Within r2SCAN+D3(BJ), SiCl₃ (C2/m) is found to have a volume of 28.3 Å³ per atom.
β-Si₃N₄ (P6₃/m) (+4.5% shear strain between [11-20] and [1-100]) was studied in PBEsol, where its direction-averaged hole mass m_h (harmonic mean) equals 1.017 m₀, its strain energy equals 7.281 meV atom⁻¹ and its shear stress component equals 4.963 GPa.
B-type Y₂O₃ was studied in PBE, where its density ρ equals 5.369 g cm⁻³, its average nearest-neighbor distance equals 2.243 Å, its unit-cell edge length a equals 14.06 Å, its length of lattice vector b equals 3.502 Å, its length of lattice vector c equals 8.654 Å and its angle β between the conventional lattice vectors a and c equals 100.4 degrees. As measured, it has a density of 5.41 g/cm³ (monoclinic, theoretical (X-ray) density) and a = 13.892, b = 3.494, c = 8.614 Å (synchrotron powder XRD, on the paper's own axes).
Within r2SCAN, ordered Si₀.₃₇₅Ge₀.₆₂₅ (Pmm2) (+0.75% biaxial strain in the (100) plane) is found to have a calculated band gap of 0.45 eV.
Within SevenNet-0 (machine-learned potential), ordered Sn₀.₅Si₀.₅O₂ (P321) is found to have an E_f of -2.06 eV per atom.
Ga₄TiBa (P6/mmm) was studied in PBEsol (remark: doubtful), where its spin polarization near the Fermi level equals 32.57 %.
Sb4Se3S3 (Pmn21) (-0.8% biaxial strain in the (010) plane) was studied in PBE+D3(BJ), where its longest Se bond length in the first coordination shell equals 3.034 Å and its strain perpendicular to the (010) plane equals 0.828 %.
Within PBE, ordered Mg₀.₅Zn₀.₅O (Cm) (-0.75% uniaxial strain along [100]) is found to have a longest O bond length in the first coordination shell of 2.022 Å and a mean strain normal to the load axis of 0.237 %.